CsCl-type CsBr (Pm-3m), at 2 GPa; PET-OMAD-S (machine-learned potential); average volume per atom 34.4 Å^3/atom
WC-type tantalum monocarbide (P-6m2, #187); PET-OMAD-S (machine-learned potential); heat of formation -0.25 eV atom⁻¹; vs observed: TaC (Fm-3m): formation enthalpy -34.3 kcal/mol (298 K)
KNa3Br4 (potassium sodium bromide) (Pm-3m, #221); PET-OMAD-S (machine-learned potential); average volume per atom 28.8 Å^3/atom
wurtzite boron monophosphide (P6_3mc, #186), at 2 GPa; DFT (r2SCAN); average volume per atom 11.5 Å^3/atom; vs observed: BP (F-43m) at ambient pressure: volume 11.68 Å³/atom (diffraction)
SrB2SnO6 (R-3, #148), on the lattice of CaB2SnO6; HSE06@PBE; theoretical band gap 6.32 eV
zinc-blende indium(III) phosphide, +1% uniaxial strain along [111]; DFT (LDA) (remark: without LO-TO splitting); highest phonon wavenumber at q = 0 (without LO–TO splitting) 308 1/cm; vs observed: unstrained InP (zinc blende, F-43m): highest zone-centre phonon 305 cm⁻¹ (single crystal, 300 K, Raman scattering)
B11 ZrAg; DFT-PBEsol; room-temperature resistivity 14.7 μΩ-cm
LaRuSi (lanthanum ruthenium silicide) (P4/nmm, #129); DFT (r2SCAN); ρ0 × λ (∥ c) 12.51 10⁻¹⁶ Ω m²
intermetallic Pt2Ga3 (P-3m1, #164); DFT-PBEsol (remark: without LO-TO splitting); highest phonon wavenumber at q = 0 (without LO–TO splitting) 223 1/cm
tin triphosphide (R-3m, #166); DFT (LDA); heat of formation -0.05 eV atom⁻¹
caesium auride (Pm-3m, #221), -3.6% uniaxial strain along [001]; DFT-PBEsol; theoretical lowest direct band-gap energy E_dir 1.217 eV
fluorite-type mercury(II) fluoride, at 3 GPa; PBE+SOC; direction-averaged hole mass mh (harmonic mean) 2.225 mₑ
nickel monoboride (Cmcm, #63), -1.6% biaxial strain in the (100) plane; DFT-PBEsol; density of states N(E) averaged over approximately EF ± 0.2 eV 0.290 states/eV per atom; average band velocity magnitude at EF 4.414 10⁵ m/s; direction-averaged Drude plasma frequency 4.709 eV; direction-averaged ρλ 11.88 10⁻¹⁶ Ω m²; strain energy 5.193 meV atom⁻¹; average in-plane normal stress (+ tensile, − compressive) -7.019 GPa
calcium difluoride (Fm-3m, #225), +2% biaxial strain in the (111) plane; PBE+D3; electron effective mass 0.55 mₑ
monocalcium silicate (R-3c, #167); HSE06@PBE; theoretical band gap 5.46 eV
fcc elemental silver, +0.75% biaxial strain in the (001) plane; SCC-DFTB (tight binding); density of states N(E) averaged over approximately EF ± 0.2 eV 0.338 states/eV per atom; average band velocity magnitude at EF 11.66 10⁵ m/s
B2 MgAg, at 2.5 GPa; DFT-PBEsol; unit-cell edge length a 3.249 angstrom; mass density 6.401 g/cc; mean nearest-neighbour distance 2.813 angstrom; min. Ag–1NN distance 2.813 angstrom; maximum first-shell Ag–neighbour separation r_max 2.813 angstrom; relative volume change -3.106 %; vs observed: MgAg (beta', Pm-3m) at ambient pressure: density 6.089 g/cm³ (single crystal, 150 K); MgAg (Pm-3m) at ambient pressure: a = 3.302 Å (diffraction)
BAlNP (Pmm2, #25); DFT-PBEsol; density of states N(E) averaged over approximately EF ± 0.2 eV 0.175 states/eV per atom; average band velocity magnitude at EF 8.369 10⁵ m/s; direction-averaged Drude plasma frequency 5.690 eV; direction-averaged ρλ 14.00 10⁻¹⁶ Ω m²
TiTaCN (P4/mmm, #123); DFT (r2SCAN); density of states N(E) averaged over approximately EF ± 0.2 eV 0.324 states/eV per atom; average band velocity magnitude at EF 8.451 10⁵ m/s
hcp scandium, at 2 GPa; DFT (r2SCAN); density of states N(E) averaged over approximately EF ± 0.2 eV 1.743 states/eV per atom; average band velocity magnitude at EF 2.638 10⁵ m/s
alpha-diplatinum silicide; DFT-PBEsol; density of states N(E) averaged over approximately EF ± 0.2 eV 0.249 states/eV per atom; average band velocity magnitude at EF 10.50 10⁵ m/s; direction-averaged Drude plasma frequency 7.252 eV; basal-plane Drude plasma energy ħω_p 6.052 eV; intraband plasma energy for polarisation parallel to the c axis 9.193 eV; direction-averaged ρλ 10.81 10⁻¹⁶ Ω m²
sodium hexafluoroantimonate(V) (Fm-3m, #225), -1.5% uniaxial strain along [111]; DFT (r2SCAN); mass density 3.039 g/cc; mean nearest-neighbour distance 1.936 angstrom
Cd2SeS (Cm, #8); DFT (r2SCAN); theoretical band gap 1.34 eV
ZnSe (F-43m), on the lattice of ZnS; DFT (r2SCAN); theoretical band gap 2.56 eV; vs observed: unstrained ZnSe (wurtzite, P63mc): band gap 2.8 eV (0 K, direct)
ScC2 (scandium carbide) (P6/mmm, #191), on the lattice of ScB2; DFT (r2SCAN); density of states N(E) averaged over approximately EF ± 0.2 eV 0.464 states/eV per atom; average band velocity magnitude at EF 6.295 10⁵ m/s; direction-averaged Drude plasma frequency 7.685 eV; basal-plane Drude plasma energy ħω_p 8.507 eV; intraband plasma energy for polarisation parallel to the c axis 5.697 eV; direction-averaged ρλ 6.083 10⁻¹⁶ Ω m²
sinoite (disilicon dinitride oxide), at 4 GPa; PET-OMAD-S (machine-learned potential); average volume per atom 11.6 Å^3/atom; vs observed: Si2N2O (Cmc21) at ambient pressure: volume 11.70 Å³/atom (diffraction)
HfPtSi (hafnium platinum silicide) (F-43m, #216), -0.75% biaxial strain in the (111) plane; DFT-PBEsol; unit-cell edge length a 6.032 angstrom; mass density 12.16 g/cc; mean nearest-neighbour distance 2.605 angstrom; min. Si–1NN distance 2.603 angstrom; maximum first-shell Si–neighbour separation r_max 2.637 angstrom; perpendicular strain ε⊥ along the (111) normal 0.638 %
cobalt monotelluride (P6_3/mmc, #194); PET-OMat-S (machine-learned potential); average volume per atom 17.5 Å^3/atom
CdCSe3 (R-3c, #167); DFT-PBE; elastic stiffness c33 39.81 GPa; elastic stiffness c44 8.15 GPa; polycrystalline Poisson's ratio ν (Hill average) 0.366; aggregate compressional wave velocity VP 3.278 km/s; polycrystalline shear wave velocity 1.508 km/s; Debye temperature from elastic constants 173.9 K
intermetallic Ti2Li (I4/mmm, #139); DFT (LDA); density of states N(E) averaged over approximately EF ± 0.2 eV 0.841 states/eV per atom; average band velocity magnitude at EF 2.832 10⁵ m/s
HfTiN2 (hafnium titanium nitride) (P-6m2, #187); MACE-MPA-0 (machine-learned potential); B0 261 GPa
NaScS2 (sodium scandium sulfide) (R-3m, #166); PET-OMAD-S (machine-learned potential); G_VRH 35.08 GPa; Young's modulus E in the Hill approximation 86.29 GPa; elastic stiffness c11 116.0 GPa; elastic stiffness c12 29.25 GPa; elastic stiffness c13 28.21 GPa; elastic stiffness c33 82.34 GPa